Calculated properties

open-framework Si (Si24) [Cmcm] (-2.4% uniaxial strain along [010]) was studied in SCC-DFTB (tight binding), where its volume equals 21.7 Å³/atom. When unstrained Si (Fd-3m) is measured, the volume is 20.02 Å³/atom (diffraction).